DFT results

rocksalt cadmium sulfide (Fm-3m, No. 225) was studied in PBE+D3, where its E − E_WZ equals 82.15 meV per atom. Within MACE-MPA-0 (machine-learned potential), spinel CoCr2O4 (Fd-3m) (-2.4% biaxial strain in the (001) plane) is found to have an atomic volume of 10.5 A^3/atom. Experiment gives unstrained CoCr2O4 (Fd-3m) a volume of 10.34 Å³/atom (diffraction). trigonal MgIn2HfO6 (magnesium indium hafnium oxide) (P-3m1, No. 164) (uniaxial strain ε = +2.25% along [11-20]) was studied in r2SCAN+D3(BJ)-ATM, where its electron effective mass equals 0.33 m_0. KIr4O8 (I4/m) (+2% uniaxial strain along [001], other dimensions held) was studied in DFT-PBE (remark: doubtful: the average over energy may be far from the value at the Fermi level itself, and can even change the other way), where its density of states within about 0.4 eV of the Fermi energy equals 0.549 states/eV per atom. hexagonal WReS2Se2 (P-6m2, No. 187) was studied in DFT (LDA), where its atomic volume equals 18.4 A^3/atom. monoclinic WTi3O8 (tungsten titanium oxide) (C2/m, No. 12) was studied in DFT-PBE, where its a-axis length equals 9.440 Å, its unit-cell parameter b equals 5.923 Å, its length of lattice vector c equals 4.708 Å, its crystallographic density D_x equals 5.747 g/cc, its average distance from each atom to its closest neighbor equals 1.974 Å and its angle between the a and c axes of the conventional cell equals 91.04 °. monoclinic Ba2FeB2O6 (P21/c, No. 14) was studied in DFT-r2SCAN, where its calculated E_g sampled on the k-grid (possibly larger than the full-zone gap, set to 0 when less than 0.1 eV) equals 1.95 eV. Within rev-vdW-DF2, orthorhombic CdSnSbBi (Pmm2, No. 25) (under biaxial strain of -3% in the (100) plane, other dimensions fixed) is found to have an average distance from each atom to its closest neighbor of 3.023 Å, a d_min(Sn–first shell) of 2.990 Å and a longest Sn bond length in the first coordination shell of 3.548 Å. Within DFT-PBE, GeO2 (C2/m) is found to have a bulk modulus of 166 GPa. In experiments on GeO2 (amorphous), the bulk modulus is 24 GPa (adiabatic). NbMoSe3Te (P3m1) was studied in DFT (LDA) (remark: doubtful: it includes the strain energy of another functional's geometry), where its formation energy per atom equals -0.66 eV per atom. Within DFT-PBEsol, rhombohedral Y2Ga3N5 (yttrium gallium nitride) (R-3m, No. 166) is found to have an electron effective mass of 0.34 m_0. Pt2Ni2GeSi3 (Pm) (+2.4% uniaxial strain along [001]) was studied in PET-OMat-S (machine-learned potential), where its atomic volume equals 14.2 A^3/atom.